Calculated properties

With DFT (PBEsol), we obtain for Mn2FePtPd4 [Pmm2] (remark: not the ground state) a formation enthalpy of -0.14 eV per atom.
Calculations on AlCu [Pm-3m] with DFT (r2SCAN) (remark: doubtful: it includes the strain energy of another functional's geometry) yield a formation enthalpy of -0.16 eV per atom. In the lab, AlCu (C2/m) shows a formation enthalpy of -9.8 kcal/mol (298 K).
With DFT (LDA), we obtain for VPtS4 [P2/m] a formation enthalpy of -0.75 eV per atom.
Calculations on HfTiZr2O8 [C222] with MACE-MPA-0 (machine-learned potential) yield a formation enthalpy of -3.47 eV per atom.
With PBE+D3(BJ), we obtain for SbNbAs2Cl2 [P-6m2] a formation enthalpy of -0.24 eV per atom.
Calculations on CaSi (calcium monosilicide) [Fm-3m] with DFT (PBE) yield a formation enthalpy of 0.22 eV per atom. Measurements on CaSi (Cmcm) find a formation enthalpy of -99.21 kJ/mol (powder, 298 K, Knudsen effusion mass spectrometry and microbalance).
With DFT (PBEsol), we obtain for TiMoGe [P-62m] a formation enthalpy of -0.46 eV per atom.
Calculations on Al4TeSe2S [P3m1] with PBE+D3(BJ) yield a formation enthalpy of -0.59 eV per atom.
Calculations on CaAl2TiO6 [R32] with DFT (r2SCAN) yield a formation enthalpy of -3.20 eV per atom.
With SCAN, we obtain for Ba2CaTi3O9 [P-3m1] (remark: doubtful: it includes the strain energy of another functional's geometry) a formation enthalpy of -3.46 eV per atom.
With DFT (PBE), we obtain for Sn2Ge5Si [P3m1] a formation enthalpy of 0.08 eV per atom.
With LAK, we obtain for WTaS3Se [Pm] (remark: doubtful: it includes the strain energy of another functional's geometry) a formation enthalpy of -0.90 eV per atom.
Calculations on Hf3ZrO8 [P-4m2] with DFT (r2SCAN) (remark: doubtful: it includes the strain energy of another functional's geometry) yield a formation enthalpy of -3.85 eV per atom.
With r2SCAN+D3(BJ), we obtain for AgSn [Pm-3m] (remark: doubtful: it includes the strain energy of another functional's geometry) a formation enthalpy of 0.19 eV per atom.
With DFT (PBEsol), we obtain for InAlSb2 [P3m1] a formation enthalpy of -0.09 eV per atom.
With PBE+U, we obtain for hexagonal dysprosium manganite [P63cm] a formation enthalpy of -3.07 eV per atom.